When As1 Fe16 Ge1 Rb4 Te14 [No. 8] is calculated with r2SCAN (remark: the magnetic order is undecided), the maximum local magnetic moment is 3.20 μ_B, the magnetic polarization J is 0.01 T, the modulus of the electron spin polarization P(E$_F$) is 26 % and the lowest energy among non-FM spin configurations, referenced to FM is -123 meV per magnetic atom. When Mg4 N4 Th1 [No. 87] is calculated with r2SCAN, the mean atomic volume is 13 Å3/atom. We ran r2SCAN on Ni4 Te1 Zn3 [No. 129] (remark: the magnetic order is undecided) and found that its maximum local magnetic moment is 0.19 μ_B, its magnetic polarization J is 0.00 T, its modulus of the electron spin polarization P(E$_F$) is 0.00 % and its lowest energy among non-FM spin configurations, referenced to FM is -1 meV per magnetic atom. When the (100) surface of GeAs2Se4 [P42/m] is calculated with r²SCAN+rVV10, the valence band maximum below the vacuum level is 5.0 eV. We ran r2SCAN on Na5 S6 Sb1 Se2 W1 [No. 3] and found that its mean atomic volume is 26 Å3/atom. We ran r2SCAN on Al7 Ga4 Sc3 [No. 123] and found that its ΔE$_f$ is -0.4 eV per atom. When Al1 Cu1 P4 Si2 [No. 111] is calculated with r2SCAN, the G is 61 GPa and the Young's modulus E is 153 GPa. When Al1 As10 Ga7 In2 [No. 1] is calculated with r²SCAN+rVV10, the density ρ is 5.27 g/cc, the decomposition energy (negative if stable) is 16 meV per atom and the crystal binding energy relative to isolated atoms is 3.47 eV per atom. We ran r2SCAN on Hf5 Ru3 [No. 123] and found that its G is 88 GPa and its Young's modulus E is 226 GPa. When the (1 1 0) Cu2 Ir1 Zn1 surface [No. 63] is calculated with r2SCAN, the electron work function is 4.8 eV. When the (0 0 1) As1 Cu24 S2 Se9 surface [No. 1] (slab: large) is calculated with r2SCAN, the E$_{ads}$(H) from r2SCAN is 0.56 eV, the r²SCAN adsorption energy of CO is -0.69 eV and the ΔE(H*) − ΔE(CO*) computed with r2SCAN is 1.25 eV. We ran HSE06 on kotulskite (PdTe) [P63/mmc] and found that its calculated E$_g$ is 0.0 eV. As measured, it has a band gap of 0 eV (a metal, no gap). We ran r2SCAN on tetragonal LLF and found that its total magnetic moment per atom is 0.0 μ_B/atom. We ran r2SCAN on the (1 1 2) Os1 Ta2 surface [No. 139] and found that its electron work function is 3.6 eV. When C13 Hf11 Sc3 [No. 10] is calculated with r2SCAN, the ΔE$_f$ is -1.0 eV per atom. We ran HSE06 on C1 O32 Sc7 V7 Zr1 [No. 8] and found that its ΔE$_f$ is -2.9 eV per atom.